{"formula": "15R-SiC", "sg": "R3m", "case": "-0.8% uniaxial strain along [11-20]", "xc": "SevenNet-l3i5 (machine-learned potential)", "atomic volume [Å³ per atom]": 10, "measured": "unstrained SiC (P3m1): volume = 10.33 Å³/atom (diffraction)"}
{"formula": "Cd4HgSSe4", "sg": "R3m", "xc": "Stillinger-Weber (force field)", "atomic volume [Å³ per atom]": 27}